{"compound": "Y5Ir2Sb", "space_group": "Fmmm", "system": "neutral Y vacancy (3-fold site), 32-atom cell, from the pure elements", "method": "PET-MAD-S 1.6 (machine-learned potential)", "defect formation enthalpy ΔHf [eV]": 2.69}
{"compound": "TiMnRh2", "space_group": "P4/mmm", "method": "PBEsol+DMFT", "maximum long-time d-shell magnetic moment in the paramagnetic phase [μB]": 4.025, "maximum equal-time d-shell moment [μB]": 4.114}
{"compound": "Ga3Al3P4As2", "space_group": "Cm", "system": "neutral Ga-on-As antisite (site 2 of 2), 36-atom cell", "method": "PBEsol", "remark": "doubtful", "total magnetization of the cell [μB]": 0.190, "largest single-site spin moment (m_max) [μB]": 0.026}
{"compound": "Na3Bi3ZrS8", "space_group": "R-3m", "method": "r²SCAN+rVV10", "electron effective mass [mₑ]": 0.44}
{"compound": "Ba2NbO4(0 0 1)", "space_group": "I4/mmm", "system": "6.6 Å film", "method": "r2SCAN", "work function [eV]": 2.31}
{"compound": "2H-SiC", "space_group": "P63mc", "method": "PET-MAD-S 1.6 (machine-learned potential)", "volume [Å³/atom]": 10.4, "expt.": "volume 10.34 Å³/atom (diffraction)"}
{"compound": "NiAuSnSb(11-20)", "space_group": "P3m1", "system": "8.2 Å film", "method": "r2SCAN", "D(E) averaged from about 0.2 eV below to about 0.2 eV above EF [states/eV per atom]": 0.578}
{"compound": "ZrTiPd2Cu2In2", "space_group": "P-4m2", "system": "substitutional Hf on the Zr site, 1 in 4", "method": "PBEsol", "D(E) averaged from about 0.4 eV below to about 0.4 eV above EF [states/eV per atom]": 0.460}
{"compound": "Nb2Ru3Al(1 1 0)", "space_group": "P4/mmm", "system": "8.8 Å film", "method": "WC", "remark": "doubtful", "D(E) averaged from about 0.2 eV below to about 0.2 eV above EF [states/eV per atom]": 0.529}
{"compound": "SrMg2PtIn", "space_group": "I4mm", "method": "PET-OMAD-S (machine-learned potential)", "volume [Å³/atom]": 24.2}
{"compound": "Ta3TiVC5", "space_group": "I4mm", "method": "PBEsol", "volume [Å³/atom]": 10.4}
{"compound": "Sc4BiTe3", "space_group": "I4/mmm", "system": "substitutional Pb on the Bi site, 1 in 4", "method": "LDA", "D(E) averaged from about 0.4 eV below to about 0.4 eV above EF [states/eV per atom]": 0.691}